Relaxed structures from a DFT study of Er on Si's site in Si2CN4 (Aea2)

They can include metastable forms and reference structures, such as a clean host or a free molecule. Learned potentials proposed many of the starting structures, and made any amorphous part.

A periodic cell (C24ErN96Si47, charge +1, atomic moments summing to 1.4 μB), relaxed in r2SCAN with forces of up to 0.17 eV/Å left:
168
Lattice="0 -13.9259 0 0 0 -14.5487 10.9346 -6.963 -7.2743" pbc="T T T"
N 10.756 -8.31 -21.484
C 10.653 -7.154 -21.53
N 10.102 -17.103 -21.037
Si 7.655 -18.111 -19.4
Si 10.362 -16.811 -19.411
Si 8.726 -9.838 -19.361
C 8.205 -7.019 -19.185
N 8.066 -5.823 -19.244
N 10.75 -15.188 -19.084
C 10.933 -14.001 -19.093
N 8.367 -8.211 -19.098
N 10.257 -10.194 -18.651
N 8.86 -17.169 -18.618
N 7.503 -10.804 -18.64
Si 8.693 -16.783 -16.962
Si 7.664 -11.153 -16.96
Si 4.917 -9.829 -16.962
Si 10.403 -9.794 -16.974
Si 5.986 -4.199 -16.966
N 10.751 -8.157 -16.761
N 8.27 -15.169 -16.704
C 8.157 -13.97 -16.721
N 8.036 -12.77 -16.676
C 5.413 -7.014 -16.7
C 10.909 -6.962 -16.721
N 5.608 -5.826 -16.717
N 5.207 -8.201 -16.616
N 7.497 -17.777 -16.215
N 10.224 -17.085 -16.226
N 6.148 -10.784 -16.216
N 3.402 -10.247 -16.216
N 8.887 -10.171 -16.231
N 4.788 -3.215 -16.204
Si 10.362 -16.699 -14.559
Si 3.301 -9.821 -14.565
Si 8.721 -9.791 -14.559
Si 2.228 -4.221 -14.566
Si 7.658 -18.102 -14.538
Si 4.935 -16.776 -14.528
Si 6.006 -11.136 -14.536
N 2.614 -5.869 -14.402
N 5.27 -15.141 -14.254
N 10.679 -15.06 -14.31
C 5.431 -13.947 -14.282
C 10.889 -13.875 -14.302
N 1.581 -11.944 -14.262
N 8.29 -8.183 -14.31
C 2.676 -7.07 -14.339
C 8.168 -6.984 -14.3
N 5.581 -12.747 -14.246
N 2.729 -8.278 -14.224
N 8.039 -5.788 -14.224
N 6.15 -17.74 -13.773
N 8.849 -17.09 -13.82
N 7.528 -10.787 -13.798
N 4.813 -10.11 -13.8
N 10.244 -10.089 -13.798
N 0.699 -3.935 -13.781
N 3.418 -3.255 -13.784
N 2.238 -10.973 -13.703
Si 8.675 -16.699 -12.159
Si 7.685 -11.101 -12.115
Si 4.94 -9.779 -12.114
Si 10.4 -9.69 -12.134
Si 0.545 -4.237 -12.075
Si 6.007 -4.164 -12.096
Si 3.265 -2.869 -12.117
Si 2.228 -11.18 -11.952
C 10.856 -20.775 -11.894
N 2.855 -15.166 -11.901
N 8.142 -15.113 -11.917
C 8.127 -13.908 -11.883
N 10.736 -8.052 -11.868
C 2.733 -13.976 -11.785
N 8.101 -12.704 -11.783
N 5.3 -8.163 -11.822
C 5.474 -6.972 -11.837
N 0.184 -5.844 -11.762
N 5.654 -5.782 -11.777
N 2.599 -12.785 -11.617
N 7.535 -17.74 -11.351
N 10.211 -16.926 -11.437
N 0.664 -10.807 -11.364
N 6.154 -10.759 -11.377
N 8.886 -10.088 -11.373
N 2.059 -3.835 -11.357
N 4.785 -3.188 -11.366
N 3.422 -10.125 -11.347
Si 10.377 -16.602 -9.756
Si 7.691 -18.054 -9.675
Si 4.945 -16.753 -9.695
Si 0.5 -11.112 -9.668
Si 5.992 -11.113 -9.703
Si 3.263 -9.763 -9.667
Si 8.728 -9.775 -9.7
Si 2.212 -4.141 -9.668
C 5.514 -13.941 -9.453
C 10.862 -13.816 -9.456
N 5.356 -15.135 -9.434
N 10.52 -14.968 -9.418
N 0.13 -12.732 -9.353
N 5.683 -12.746 -9.412
N 2.914 -8.141 -9.39
N 8.377 -8.108 -9.445
C 2.753 -6.947 -9.406
C 8.318 -6.919 -9.391
N 2.6 -5.753 -9.357
N 8.35 -5.694 -9.231
N 6.156 -17.757 -8.954
N 8.907 -17.097 -8.893
N 2.029 -10.734 -8.948
N 7.496 -10.695 -8.945
N 4.777 -10.156 -8.947
N 10.239 -10.134 -8.931
N 0.694 -3.773 -8.937
N 3.428 -3.153 -8.943
Er 10.383 -18.822 -7.822
Si 2.177 -11.067 -7.26
Si 7.63 -11.089 -7.277
Si 4.936 -9.784 -7.278
Si 5.96 -4.158 -7.268
Si 0.531 -4.11 -7.256
Si 3.266 -2.773 -7.269
Si 8.643 -16.646 -7.207
Si 10.387 -10.011 -7.239
C 8.083 -13.889 -7.065
N 8.085 -12.688 -7.054
N 2.917 -15.07 -7.017
N 8.07 -15.091 -7.023
C 2.728 -13.879 -7.021
N 2.542 -12.689 -6.964
N 5.387 -8.178 -7.023
C 5.466 -6.975 -7.044
N 5.563 -5.775 -7.008
N 0.156 -5.724 -6.958
N 7.478 -17.746 -6.533
N 6.133 -10.767 -6.515
N 0.662 -10.677 -6.537
N 8.871 -10.176 -6.499
N 3.415 -10.09 -6.547
N 2.047 -3.736 -6.518
N 4.774 -3.161 -6.521
Si 0.49 -10.998 -4.857
Si 3.274 -9.737 -4.871
Si 4.953 -16.756 -4.839
Si 5.976 -11.13 -4.838
Si 2.203 -4.095 -4.846
N 5.389 -15.149 -4.562
C 5.481 -13.949 -4.598
N 5.578 -12.746 -4.573
N 0.019 -12.609 -4.568
N 2.946 -8.102 -4.589
C 2.736 -6.915 -4.606
N 2.524 -5.728 -4.561
N 2.049 -10.705 -4.169
N 6.138 -17.777 -4.099
N 4.777 -10.133 -4.099
N 0.693 -3.68 -4.1
N 3.431 -3.147 -4.089
Si 2.121 -11.088 -2.49
Si 0.564 -4.077 -2.446
Si 3.298 -2.788 -2.412
N 2.326 -12.77 -2.303
C 2.684 -13.919 -2.243
N 3.008 -15.077 -2.123
N 0.251 -5.696 -2.145
N 0.622 -10.668 -1.883
N 2.051 -3.723 -1.657

A periodic cell (C24ErN96Si47, charge +3), relaxed in r2SCAN with forces of up to 0.11 eV/Å left:
168
Lattice="0 -13.9259 0 0 0 -14.5487 10.9346 -6.963 -7.2743" pbc="T T T"
N 10.9 -8.178 -21.737
C 10.901 -7.018 -21.666
N 10.004 -16.69 -20.973
N 8.489 -5.604 -19.634
Si 7.707 -17.951 -19.38
Si 8.771 -9.677 -19.398
C 8.432 -6.815 -19.362
Si 10.308 -16.53 -19.329
N 8.428 -7.99 -19.156
C 10.902 -13.801 -18.97
N 10.712 -14.982 -18.807
N 7.548 -10.656 -18.704
N 10.291 -10.001 -18.665
N 6.178 -17.798 -18.634
N 8.833 -16.991 -18.537
Si 5.059 -9.827 -17.062
Si 7.747 -11.112 -17.039
Si 10.45 -9.733 -16.953
Si 8.696 -16.698 -16.853
N 8.204 -12.723 -16.891
Si 6.045 -4.205 -16.935
C 10.915 -20.851 -16.771
N 5.487 -8.234 -16.767
C 5.596 -7.033 -16.764
C 8.24 -13.915 -16.715
N 5.722 -5.84 -16.7
N 10.83 -8.121 -16.621
N 8.278 -15.103 -16.492
N 6.211 -10.846 -16.29
N 3.527 -10.119 -16.312
N 8.918 -10.119 -16.254
N 7.531 -17.749 -16.15
N 10.239 -17.07 -16.18
N 4.807 -3.262 -16.201
N 0.919 -10.998 -14.712
Si 3.394 -9.724 -14.679
Si 6.043 -11.212 -14.615
Si 8.746 -9.823 -14.564
Si 7.718 -18.133 -14.478
Si 4.997 -16.833 -14.522
Si 10.421 -16.754 -14.493
Si 2.234 -4.167 -14.534
N 5.401 -15.22 -14.252
C 5.534 -14.025 -14.327
N 5.66 -12.825 -14.34
N 2.888 -8.2 -14.259
C 2.721 -6.997 -14.288
C 8.248 -7.018 -14.267
N 2.545 -5.813 -14.256
N 10.803 -15.147 -14.165
N 8.345 -8.22 -14.229
N 8.153 -5.816 -14.239
N 1.988 -10.727 -14.045
N 4.789 -10.246 -13.864
N 7.534 -10.827 -13.844
N 10.267 -10.19 -13.83
N 0.713 -3.78 -13.788
N 3.461 -3.224 -13.788
N 6.185 -17.823 -13.74
N 8.919 -17.137 -13.714
N 2.286 -12.796 -12.25
Si 7.673 -11.186 -12.168
Si 2.073 -11.138 -12.207
Si 4.92 -9.876 -12.182
Si 10.428 -9.841 -12.164
C 2.675 -13.939 -12.093
Si 6.045 -4.244 -12.061
Si 0.563 -4.06 -12.087
Si 3.339 -2.821 -12.12
Si 8.791 -16.799 -12.033
N 3.028 -15.075 -11.934
N 8.053 -12.811 -11.893
N 5.23 -8.232 -11.937
N 10.793 -8.22 -11.859
C 5.476 -7.053 -11.862
C 8.247 -13.998 -11.817
N 0.157 -5.657 -11.789
N 8.445 -15.184 -11.668
N 5.726 -5.877 -11.724
N 0.595 -10.678 -11.468
N 3.366 -10.26 -11.485
N 6.148 -10.821 -11.42
N 8.894 -10.191 -11.424
N 2.082 -3.715 -11.364
N 4.832 -3.232 -11.355
N 7.581 -17.811 -11.298
N 10.311 -17.197 -11.248
Si 3.215 -9.816 -9.795
Si 8.762 -9.786 -9.78
Si 4.973 -16.756 -9.689
Si 0.467 -11.062 -9.749
Si 5.998 -11.118 -9.729
Si 2.246 -4.144 -9.699
Si 7.723 -18.081 -9.621
Si 10.473 -16.758 -9.596
N 0.056 -12.69 -9.608
N 2.871 -8.176 -9.63
N 8.506 -8.076 -9.58
C 2.741 -6.977 -9.58
N 5.346 -15.126 -9.477
C 5.556 -13.94 -9.452
N 2.618 -5.78 -9.487
N 5.786 -12.755 -9.364
C 8.393 -6.913 -9.367
N 8.359 -5.705 -9.05
N 1.996 -10.75 -9.005
N 7.489 -10.6 -8.99
N 4.728 -10.18 -9.027
N 10.254 -10.191 -8.985
N 0.722 -3.782 -8.972
N 6.196 -17.738 -8.922
N 3.467 -3.19 -8.933
N 8.964 -17.122 -8.804
N 7.857 -14.864 -7.365
Si 4.888 -9.77 -7.354
Si 2.184 -11.128 -7.321
Si 7.677 -10.919 -7.319
Si 10.428 -9.892 -7.32
Si 0.566 -4.176 -7.302
Si 3.286 -2.824 -7.26
Si 8.575 -16.353 -7.247
C 8.038 -13.674 -7.209
N 5.221 -8.117 -7.169
Si 6.008 -4.146 -7.243
Er 9.663 -18.849 -7.129
C 2.755 -13.941 -7.071
N 2.57 -12.752 -7.116
C 5.508 -6.953 -7.074
N 0.213 -5.805 -7.069
N 2.947 -15.127 -6.969
N 8.213 -12.501 -7.028
C 0.039 -6.995 -7.013
N 5.835 -5.794 -6.925
N 6.163 -10.662 -6.583
N 3.406 -10.159 -6.567
N 8.905 -9.945 -6.556
N 7.532 -17.578 -6.53
N 0.696 -10.795 -6.5
N 2.07 -3.802 -6.53
N 4.795 -3.205 -6.497
Si 6.053 -11.119 -4.927
Si 3.287 -9.813 -4.883
Si 2.238 -4.183 -4.864
Si 4.958 -16.772 -4.82
Si 0.569 -11.18 -4.826
C 5.581 -13.968 -4.661
N 5.792 -12.781 -4.743
N 2.931 -8.198 -4.567
C 2.773 -7.002 -4.621
N 2.619 -5.807 -4.605
C 0.037 -0.067 -4.598
N 5.39 -15.157 -4.53
N 0.211 -12.8 -4.524
N 4.812 -10.209 -4.164
N 2.089 -10.804 -4.094
N 0.71 -3.84 -4.12
N 3.446 -3.212 -4.079
Si 2.378 -11.167 -2.459
Si 0.566 -4.197 -2.456
Si 3.303 -2.876 -2.403
N 0.187 -5.827 -2.17
N 2.942 -15.164 -2.122
C 2.819 -13.971 -2.148
N 2.684 -12.766 -2.095
C 0.094 -7.022 -2.119
N -0.001 -8.225 -1.996
N 2.054 -3.822 -1.662
N 0.877 -10.786 -1.521

A periodic cell (C24ErN96Si47, charge -1), relaxed in r2SCAN:
168
Lattice="0 -13.9259 0 0 0 -14.5487 10.9346 -6.963 -7.2743" pbc="T T T"
N 10.136 -16.873 -21.014
Si 7.644 -18.095 -19.378
Si 10.351 -16.696 -19.37
Si 8.768 -9.79 -19.412
N 8.398 -8.165 -19.153
C 8.162 -6.981 -19.133
C 10.927 -13.935 -18.97
N 7.906 -5.807 -19.033
N 10.702 -15.113 -18.866
N 7.549 -10.757 -18.655
N 10.281 -10.154 -18.664
N 8.86 -17.146 -18.608
Si 8.71 -16.767 -16.952
Si 7.702 -11.116 -16.979
Si 4.953 -9.79 -16.973
Si 10.428 -9.776 -16.991
Si 5.979 -4.15 -16.963
N 8.306 -15.145 -16.658
C 8.196 -13.946 -16.718
N 8.078 -12.744 -16.713
N 5.303 -8.159 -16.696
N 10.796 -8.148 -16.736
C 5.441 -6.962 -16.721
N 5.571 -5.764 -16.683
N 7.497 -17.743 -16.211
N 10.244 -17.107 -16.228
N 6.192 -10.745 -16.231
N 3.454 -10.194 -16.235
N 8.921 -10.145 -16.23
N 4.778 -3.162 -16.215
Si 10.402 -16.745 -14.558
Si 8.763 -9.782 -14.555
Si 7.652 -18.081 -14.541
Si 4.924 -16.73 -14.541
Er 0.29 -11.609 -14.54
Si 6.035 -11.09 -14.549
Si 3.276 -9.883 -14.534
Si 2.249 -4.235 -14.548
N 5.267 -15.098 -14.27
N 10.756 -15.111 -14.292
C 5.458 -13.908 -14.306
C 10.93 -13.919 -14.318
N 5.645 -12.716 -14.282
N 2.818 -8.252 -14.296
N 8.376 -8.16 -14.291
C 2.772 -7.049 -14.344
C 8.192 -6.969 -14.298
N 2.737 -5.838 -14.336
N 8.005 -5.78 -14.241
N 0.082 -1.394 -14.195
N 6.148 -17.69 -13.792
N 8.881 -17.112 -13.822
N 2.218 -10.929 -13.756
N 7.56 -10.762 -13.801
N 4.855 -10.081 -13.816
N 10.275 -10.125 -13.795
N 0.71 -3.99 -13.801
N 3.415 -3.199 -13.794
Si 8.719 -16.738 -12.152
Si 2.245 -11.106 -12.099
Si 7.702 -11.098 -12.119
Si 4.965 -9.76 -12.133
Si 10.432 -9.772 -12.116
Si 0.565 -4.193 -12.103
Si 5.994 -4.126 -12.12
Si 3.271 -2.805 -12.126
N 2.916 -15.105 -11.873
N 8.303 -15.117 -11.916
C 8.193 -13.918 -11.901
C 5.47 -6.942 -11.88
N 5.595 -5.744 -11.865
C 2.726 -13.916 -11.791
N 8.078 -12.719 -11.827
N 5.343 -8.139 -11.831
N 10.817 -8.149 -11.847
N 0.218 -5.788 -11.705
N 2.527 -12.734 -11.643
N 7.512 -17.704 -11.377
N 10.239 -17.058 -11.43
N 0.677 -10.74 -11.412
N 6.185 -10.731 -11.381
N 3.459 -10.117 -11.359
N 8.916 -10.126 -11.369
N 2.07 -3.781 -11.369
N 4.786 -3.157 -11.37
Si 7.658 -18.105 -9.706
Si 10.384 -16.758 -9.733
Si 4.942 -16.729 -9.696
Si 0.536 -11.092 -9.725
Si 6.029 -11.097 -9.708
Si 3.297 -9.762 -9.694
Si 8.78 -9.804 -9.681
Si 2.223 -4.132 -9.695
C 0.012 -13.914 -9.479
C 5.475 -13.911 -9.47
C 10.893 -13.948 -9.478
C 8.19 -7.005 -9.481
N 7.902 -5.84 -9.548
N 5.284 -15.099 -9.439
N 10.569 -15.103 -9.438
N 0.161 -12.718 -9.431
N 5.662 -12.721 -9.44
N 8.469 -8.175 -9.376
N 2.95 -8.135 -9.399
C 2.777 -6.943 -9.438
N 2.605 -5.751 -9.416
N 7.538 -10.751 -8.952
N 2.053 -10.717 -8.968
N 4.814 -10.132 -8.956
N 6.158 -17.696 -8.944
N 8.914 -17.229 -8.923
N 10.273 -10.23 -8.942
N 0.708 -3.772 -8.949
N 3.429 -3.16 -8.944
Si 8.671 -16.717 -7.272
N 8.028 -15.14 -7.276
Si 2.212 -11.083 -7.293
Si 7.694 -11.123 -7.278
Si 10.474 -9.912 -7.258
Si 4.973 -9.774 -7.284
Si 0.546 -4.138 -7.276
Si 5.984 -4.135 -7.266
Si 3.267 -2.799 -7.271
C 8.058 -13.943 -7.156
C 2.731 -13.909 -7.052
N 2.869 -15.107 -7.001
N 2.591 -12.712 -7.044
N 8.066 -12.744 -6.995
N 5.366 -8.156 -7.006
C 5.466 -6.954 -7.049
N 0.166 -5.762 -7.012
N 5.555 -5.753 -7.033
C 10.343 -7.313 -6.936
N 9.757 -6.264 -6.921
N 3.449 -10.12 -6.556
N 7.487 -17.733 -6.503
N 0.699 -10.732 -6.537
N 6.182 -10.746 -6.53
N 8.925 -10.183 -6.529
N 2.059 -3.783 -6.526
N 4.776 -3.153 -6.518
Si 0.544 -11.086 -4.854
Si 6.03 -11.099 -4.853
Si 3.3 -9.786 -4.876
Si 2.22 -4.15 -4.853
Si 4.933 -16.731 -4.84
N 5.301 -15.105 -4.572
C 0.008 -13.912 -4.618
C 5.471 -13.913 -4.605
N 0.132 -12.713 -4.607
N 5.633 -12.718 -4.575
N 2.887 -8.17 -4.585
C 2.749 -6.972 -4.623
N 2.608 -5.775 -4.604
N 2.116 -10.808 -4.174
N 6.132 -17.705 -4.084
N 4.818 -10.117 -4.114
N 0.705 -3.799 -4.103
N 3.418 -3.171 -4.095
Si 2.204 -11.1 -2.472
Si 0.568 -4.188 -2.431
Si 3.261 -2.82 -2.415
N 2.884 -15.117 -2.18
C 2.671 -13.933 -2.155
N 0.279 -5.823 -2.188
N 2.431 -12.751 -2.055
N 0.698 -10.719 -1.878
N 2.069 -3.812 -1.666

A periodic cell (C24ErN96Si47, charge -1), relaxed in r2SCAN:
168
Lattice="0 -13.9259 0 0 0 -14.5487 10.9346 -6.963 -7.2743" pbc="T T T"
N 10.139 -17.027 -21.017
C 10.861 -7.354 -20.963
N 10.793 -20.277 -20.299
Si 7.643 -18.104 -19.387
Si 10.363 -16.748 -19.386
Si 8.752 -9.804 -19.416
N 8.34 -8.191 -19.154
C 8.13 -7.003 -19.153
N 7.883 -5.826 -19.093
N 10.674 -15.12 -19.004
C 10.902 -13.94 -19.038
N 7.541 -10.78 -18.657
N 10.272 -10.142 -18.671
N 8.866 -17.174 -18.607
Si 8.712 -16.778 -16.956
Si 7.691 -11.125 -16.979
Si 4.943 -9.793 -16.971
Si 10.416 -9.767 -16.996
Si 5.972 -4.146 -16.969
N 8.308 -15.152 -16.693
C 8.182 -13.953 -16.726
N 8.047 -12.754 -16.697
N 5.279 -8.157 -16.694
N 10.763 -8.138 -16.737
C 5.426 -6.961 -16.729
N 5.562 -5.763 -16.703
N 7.489 -17.746 -16.216
N 10.24 -17.108 -16.222
N 6.184 -10.743 -16.23
N 3.45 -10.216 -16.231
N 8.91 -10.152 -16.236
N 4.777 -3.148 -16.22
Si 10.389 -16.745 -14.553
Si 8.752 -9.79 -14.561
Si 2.236 -4.203 -14.556
Si 7.641 -18.085 -14.544
Si 4.919 -16.725 -14.542
Er 0.374 -11.716 -14.532
Si 6.024 -11.086 -14.548
Si 3.266 -9.863 -14.535
N 0.039 -1.348 -14.465
C 2.767 -7.022 -14.371
N 2.718 -5.812 -14.367
N 5.266 -15.093 -14.272
N 10.725 -15.106 -14.295
C 5.446 -13.901 -14.306
C 10.91 -13.916 -14.326
N 5.621 -12.708 -14.28
N 2.828 -8.225 -14.323
N 8.347 -8.171 -14.3
C 8.168 -6.979 -14.309
N 7.981 -5.789 -14.255
N 6.138 -17.691 -13.794
N 8.87 -17.123 -13.82
N 7.553 -10.774 -13.807
N 4.845 -10.076 -13.816
N 10.269 -10.12 -13.807
N 0.696 -3.952 -13.807
N 3.408 -3.178 -13.796
N 2.207 -10.9 -13.74
Si 8.704 -16.738 -12.154
Si 2.255 -11.098 -12.077
Si 7.691 -11.104 -12.126
Si 10.425 -9.764 -12.129
Si 4.962 -9.747 -12.132
Si 0.548 -4.196 -12.112
Si 5.978 -4.116 -12.118
Si 3.25 -2.781 -12.129
N 8.24 -15.122 -11.954
C 10.917 -20.863 -11.892
N 2.852 -15.089 -11.878
C 8.159 -13.921 -11.907
N 10.817 -8.141 -11.86
C 5.469 -6.929 -11.873
C 2.752 -13.888 -11.772
N 8.068 -12.721 -11.805
N 5.364 -8.128 -11.843
N 5.574 -5.728 -11.835
N 0.19 -5.789 -11.712
N 2.661 -12.697 -11.602
N 7.504 -17.716 -11.378
N 10.228 -17.03 -11.426
N 0.709 -10.71 -11.372
N 6.175 -10.732 -11.385
N 3.46 -10.081 -11.352
N 8.905 -10.123 -11.389
N 2.059 -3.778 -11.377
N 4.774 -3.128 -11.379
Si 7.652 -18.091 -9.702
Si 4.934 -16.719 -9.7
Si 10.361 -16.717 -9.724
Si 0.542 -11.088 -9.709
Si 6.007 -11.089 -9.71
Si 8.762 -9.813 -9.702
Si 3.288 -9.747 -9.684
Si 2.213 -4.121 -9.701
C 0.006 -13.907 -9.479
C 5.471 -13.905 -9.46
C 10.901 -13.922 -9.484
C 8.212 -6.995 -9.462
N 5.308 -15.098 -9.421
N 10.487 -15.049 -9.448
N 0.18 -12.717 -9.414
N 5.635 -12.712 -9.434
N 8.441 -8.177 -9.417
N 2.928 -8.122 -9.385
C 2.764 -6.929 -9.428
N 7.996 -5.807 -9.442
N 2.607 -5.734 -9.402
N 6.135 -17.712 -8.958
N 7.518 -10.745 -8.958
N 10.243 -10.27 -8.964
N 0.697 -3.766 -8.958
N 3.417 -3.137 -8.955
N 8.878 -17.176 -8.932
N 2.052 -10.708 -8.947
N 4.804 -10.121 -8.945
Si 8.688 -16.742 -7.258
Si 2.203 -11.079 -7.276
Si 7.683 -11.12 -7.284
Si 10.45 -9.896 -7.294
Si 4.961 -9.778 -7.271
Si 0.54 -4.136 -7.287
Si 5.971 -4.143 -7.279
Si 3.259 -2.792 -7.278
N 8.118 -15.146 -7.13
C 8.095 -13.945 -7.103
N 2.871 -15.1 -6.996
C 2.723 -13.904 -7.037
N 2.571 -12.709 -7.014
N 8.056 -12.739 -7.021
N 5.347 -8.159 -6.981
C 5.446 -6.959 -7.039
N 0.154 -5.759 -7.023
N 5.539 -5.758 -7.037
N 7.479 -17.756 -6.518
N 6.173 -10.753 -6.527
N 0.69 -10.721 -6.524
N 8.915 -10.174 -6.537
N 3.44 -10.122 -6.54
N 2.055 -3.782 -6.539
N 4.771 -3.154 -6.529
Si 4.933 -16.735 -4.851
Si 6.018 -11.104 -4.851
Si 3.287 -9.791 -4.861
Si 2.218 -4.147 -4.866
Si 0.525 -11.077 -4.841
N 5.307 -15.11 -4.587
C 5.459 -13.915 -4.613
N 0.08 -12.699 -4.591
N 5.602 -12.719 -4.576
N 2.861 -8.175 -4.566
C 2.738 -6.975 -4.623
N 2.611 -5.775 -4.625
N 2.107 -10.828 -4.163
N 6.132 -17.704 -4.091
N 4.811 -10.118 -4.111
N 0.702 -3.793 -4.12
N 3.417 -3.165 -4.103
Si 2.165 -11.088 -2.452
Si 0.576 -4.179 -2.447
Si 3.266 -2.788 -2.428
N 2.943 -15.061 -2.222
N 0.378 -5.825 -2.192
C 2.627 -13.905 -2.119
N 2.282 -12.749 -1.95
N 0.676 -10.663 -1.863
N 2.058 -3.749 -1.669

A periodic cell (C12ErN48Si23, charge -1), relaxed in r2SCAN with forces of up to 0.16 eV/Å left:
84
Lattice="10.9346 0 0 5.4673 -6.963 -7.2743 5.4673 6.963 -7.2743" pbc="T T T"
C 16.335 0.062 -14.359
N 12.428 0.304 -14.193
C 19.134 0 -11.971
N 19.057 1.206 -11.978
N 19.227 -1.199 -11.913
N 13.85 -1.097 -11.786
C 13.693 0.102 -11.763
N 13.548 1.295 -11.631
Si 7.691 -4.171 -9.804
Si 13.119 -4.112 -9.726
Si 15.908 -2.896 -9.722
Si 10.362 -2.787 -9.737
Si 16.905 2.754 -9.722
Si 11.412 2.862 -9.735
Si 8.659 4.15 -9.691
Si 14.192 4.166 -9.695
N 10.709 -1.147 -9.521
C 16.445 -0.085 -9.452
C 10.869 0.046 -9.51
N 16.574 1.117 -9.464
N 16.325 -1.282 -9.376
N 11.02 1.242 -9.446
N 17.076 -3.986 -9.18
N 11.607 -3.723 -8.981
N 8.858 -3.168 -8.985
N 14.386 -3.24 -8.951
N 7.475 3.136 -8.952
N 12.929 3.219 -8.987
N 15.687 3.712 -8.968
N 10.197 3.829 -8.969
Si 11.421 -4.083 -7.302
Si 8.694 -2.818 -7.289
Si 14.148 -2.776 -7.294
N 13.557 -1.191 -7.262
Si 7.654 2.825 -7.268
Si 13.055 2.828 -7.315
Si 15.818 4.083 -7.295
Si 10.349 4.206 -7.298
Er 5.829 -4.747 -7.229
C 13.486 0.006 -7.175
N 10.984 -5.701 -7.064
N 8.32 -1.164 -7.1
C 8.213 0.031 -7.054
N 8.119 1.235 -6.95
N 13.391 1.201 -7.047
N 16.014 5.717 -6.972
N 10.765 5.824 -7.048
C 6.078 6.452 -6.955
N 12.938 -3.779 -6.555
N 10.258 -3.068 -6.555
N 11.553 3.215 -6.566
N 14.305 3.732 -6.575
N 7.594 -3.785 -6.483
N 15.575 -3.044 -6.469
N 6.122 3.137 -6.541
N 8.822 3.885 -6.548
Si 13.113 -4.136 -4.882
Si 10.407 -2.781 -4.861
Si 5.992 2.841 -4.857
Si 11.43 2.853 -4.885
Si 14.179 4.145 -4.921
Si 8.712 4.245 -4.86
Si 7.686 -4.068 -4.838
Si 4.854 -2.753 -4.846
N 11.014 1.223 -4.654
C 10.95 0.02 -4.632
N 10.887 -1.185 -4.546
C 5.438 0.036 -4.521
N 5.687 1.216 -4.542
N 5.196 -1.141 -4.427
N 12.984 3.166 -4.204
N 10.225 3.843 -4.15
N 6.107 -3.751 -4.141
N 11.581 -3.838 -4.128
N 3.353 -3.17 -4.076
N 8.882 -3.065 -4.098
N 7.499 3.252 -4.119
N 4.753 3.805 -4.141
N 2.791 1.192 -2.396
C 2.775 -0.007 -2.28
C 8.183 0.016 -2.185
N 7.982 1.206 -2.202
N 2.765 -1.207 -2.126
N 8.394 -1.168 -2.1

A periodic cell (C12ErN48Si23, charge +3), relaxed in HSE06 with forces of up to 0.26 eV/Å left:
84
Lattice="10.9346 0 0 5.4673 -6.963 -7.2743 5.4673 6.963 -7.2743" pbc="T T T"
C 16.444 -0.041 -14.296
N 19.348 1.276 -12.363
N 13.288 1.072 -12.193
C 19.323 0.074 -12.071
C 13.638 -0.072 -12.001
N 13.968 -1.206 -11.795
N 19.353 -1.09 -11.846
Si 14.17 4.086 -9.779
Si 7.875 -4.174 -9.716
Si 13.196 -4.19 -9.651
Si 10.527 -2.765 -9.726
Si 16.927 2.707 -9.703
Si 11.402 2.862 -9.725
Si 15.938 -2.891 -9.58
Si 8.655 4.141 -9.617
C 11.027 0.026 -9.474
N 16.619 1.064 -9.459
N 11.157 1.214 -9.477
N 10.909 -1.168 -9.42
C 16.507 -0.123 -9.407
N 16.408 -1.32 -9.308
N 11.668 -3.827 -8.962
N 8.994 -3.103 -9.008
N 12.896 3.309 -8.961
N 15.655 3.651 -8.982
N 7.46 3.126 -8.896
N 10.184 3.769 -8.913
N 17.304 -3.851 -8.771
N 14.43 -3.259 -8.802
N 6.403 -4.096 -7.447
Si 8.82 -2.757 -7.366
N 13.353 -0.995 -7.356
Si 11.465 -4.202 -7.296
Si 13.104 2.946 -7.286
Si 15.865 3.937 -7.304
Si 14.042 -2.492 -7.242
C 13.502 0.191 -7.211
Si 7.678 2.755 -7.229
Si 10.371 4.124 -7.239
N 5.424 5.646 -7.184
Er 15.101 -5.032 -7.141
N 13.639 1.365 -7.05
C 5.416 6.794 -7.122
N 11.294 -5.842 -7.004
C 8.176 -0.063 -6.965
N 8.048 1.118 -6.998
N 10.695 5.762 -6.986
N 8.302 -1.264 -6.876
N 7.436 -3.825 -6.763
N 12.961 -3.702 -6.552
N 10.206 -3.293 -6.54
N 6.15 3.078 -6.484
N 11.616 3.196 -6.474
N 8.888 3.721 -6.452
N 14.345 3.903 -6.527
N 15.455 -2.87 -6.423
Si 7.533 -4.241 -4.908
Si 13.134 -4.096 -4.861
Si 10.37 -2.917 -4.866
Si 4.816 -2.69 -4.789
Si 11.515 2.734 -4.814
Si 6.023 2.798 -4.788
Si 8.8 4.09 -4.771
Si 14.231 4.192 -4.829
N 10.739 -1.284 -4.609
C 10.997 -0.107 -4.625
N 11.26 1.069 -4.589
C 5.434 0.033 -4.386
N 5.645 1.211 -4.422
N 5.233 -1.143 -4.27
N 6.052 -3.784 -4.173
N 8.812 -3.308 -4.178
N 11.592 -3.921 -4.118
N 13.021 3.208 -4.069
N 4.833 3.858 -4.122
N 3.33 -3.146 -4.008
N 7.561 3.136 -4.04
N 10.293 3.639 -3.966
N 8.484 -1.155 -2.36
C 8.365 0 -2.155
C 2.778 -0.015 -2.117
N 2.774 1.192 -2.147
N 2.775 -1.205 -2.023
N 8.331 1.207 -1.849
